First-principles data

formula, symmetry, method, volume [Å³/atom], experiment
Zn2HfO4, P4122, DFT-HSE06, 12, -
Hf2WO6, C2/m, r2SCAN+U+rVV10, 12, -
scheelite-type KTcO4, I41/a, DFT-r2SCAN, 17, volume 16.99 Å³/atom (diffraction)
LiYGa4, P-6m2, r2SCAN+rVV10, 18, volume 18.48 Å³/atom (diffraction)